Compound, Space group, System, Functional, Remark, Result, experiment
orthorhombic Au4CsRbAs2, "F222, No. 22", -, PBEsol, doubtful, n(589 nm) 2.797, -
orthorhombic Ni2La3Si3(001) surface, "Cmcm, No. 63", film thickness 7.6 Å, LDA, -, vacuum work function 3.95 eV, -
trigonal In3Pt2, "P-3m1, No. 164", "Fe dopant on an In site (Fe_In) (6-fold site), sublattice concentration 1/18", PBEsol, -, "unit-cell edge length a 4.519 Å; length of lattice vector c 5.532 Å; ⟨d_NN⟩ (dopant site, 6-fold coordination) 2.659 Å; atomic volume change ΔΩ/Ω_0 -1.266 %", -
Ca2Ir2O7, I41/amd, "N substituting for O (next to 2 Ir), 1 in 28", PBEsol, -, density of states within about 0.4 eV of the Fermi energy 0.598 states/eV per atom, -
hexagonal Ir3Ru3V2, "P-6m2, No. 187", "Au dopant on an Ir site (Au_Ir), sublattice concentration 1/9", TM, -, density of states within about 0.4 eV of the Fermi energy 0.981 states/eV per atom, -
tetragonal ZnZrSc2, "P4/mmm, No. 123", -, PBEsol, -, average volume per atom 20.3 Å3/atom, -
SnFr2I4, -, "(100) surface slab, roughly 9 angstroms thick, using the ordered phase's crystallographic axes", HISS, -, calculated band gap 1.83 eV, -
RuPtNi2Si8, P-1, "neutral Ni vacancy, 36-atom cell, from the pure elements", HSE06, doubtful: it includes the strain energy of another functional's geometry, ΔE_f 2.82 eV, -
rhombohedral MoWS2Te2, "R3m, No. 160", "Sb dopant on a Mo site (Sb_Mo), sublattice concentration 1/4", r2SCAN+rVV10, "doubtful: the moment doesn't fit the electron count, so bands are partly filled on this k-mesh", total magnetization of the cell 0.778 Bohr magnetons; largest atomic spin magnetic moment 0.087 Bohr magnetons, -
beta-Ti3Au, Pm-3n, "Hf substituting for Au, 1 in 8", HSE06, -, substitution energy 3.03 eV, -
monoclinic In5NAsP2Sb, "Pm, No. 6", -, r²SCAN, doubtful: it includes the strain energy of another functional's geometry, ΔH_f -0.12 eV/atom, -
tetragonal BiAgOSe(101) surface, "P4/nmm, No. 129", film thickness 3.7 Å, r2SCAN+D3(BJ)-ATM, -, calculated band gap 1.29 eV, "bulk BiAgOSe (P4/nmm): band gap = 0.96 eV (powder, optical characterization)"
UBiTe, P4/nmm, -, HSE06, -, magnetic moment per atom 0.99 μB per atom, "saturation moment per atom = 0.7333 μB (single crystal, along c, 2 K, VSM magnetisation against field)"
tetragonal Zn4Se3Te, "I-42m, No. 121", -, SevenNet-l3i5 (machine-learned potential), -, elastic stiffness constant C44 28.12 GPa; polycrystalline Poisson's ratio ν (Hill average) 0.338; polycrystalline longitudinal sound velocity 3.905 km s⁻¹; shear sound speed (polycrystalline) 1.933 km s⁻¹; Debye characteristic temperature from elastic data 220.9 K, -
monoclinic HgAg2SiSe3Te(010) surface, "Cm, No. 8", film thickness 12.5 Å, PBEsol, -, surface formation energy 0.30 J/m2, -
triclinic Cu4Ba4TeSSe4, "P-1, No. 2", -, LDA, doubtful: it includes the strain energy of another functional's geometry, energy relative to the composition-weighted average of Ba2Cu2SSe2 and Ba2Cu2TeSe2 in their C2/m forms 22.02 meV/atom, -
tetragonal Co8Si, "I4/mmm, No. 139", "Zn dopant on a Co site (Zn_Co) (next to 11 Co and 1 Si), sublattice concentration 1/24", r2SCAN+rVV10, -, density of states within about 0.4 eV of the Fermi energy 0.751 states/eV per atom; spin polarization near the Fermi level -60.80 %; total magnetization of the cell 39.46 Bohr magnetons; largest atomic spin magnetic moment 1.848 Bohr magnetons, -
CaAu2GaGe, P4/nmm, "neutral Au-on-Ge antisite, 30-atom cell, from the pure elements", PBEsol, -, ΔE_f 0.64 eV, -
triclinic GaAl3La4O12, "P-1, No. 2", -, MACE-MPA-0 (machine-learned potential), doubtful: the cell and its end members may not have kept one structure, energy relative to the composition-weighted average of LaGaO3 and LaAlO3 in their Pnma forms 5.473 meV/atom, -
monoclinic PdHf2Si2(100) surface, "C2/m, No. 12", film thickness 8.9 Å, HSE06, -, calculated band gap 0.00 eV, -
tetragonal CrW8, "I4/mmm, No. 139", -, PET-OMat-S (machine-learned potential), -, ΔH_f 0.04 eV/atom, -
PtBiSb, P213, "neutral Bi-on-Pt antisite, 24-atom cell", LDA, -, density of states within about 0.4 eV of the Fermi energy 0.388 states/eV per atom, -
trigonal CdGeTeO6, "P312, No. 149", -, r²SCAN, -, unit-cell edge length a 5.050 Å; length of lattice vector c 4.876 Å; mass density 6.301 g/cc; average nearest-neighbor distance 1.950 Å; closest atom–atom distance 1.899 Å, -
K2NiF4-type ZnK2F4, -, -, PET-MAD-S 1.6 (machine-learned potential), -, average volume per atom 15.3 Å3/atom, volume = 15.42 Å³/atom (diffraction)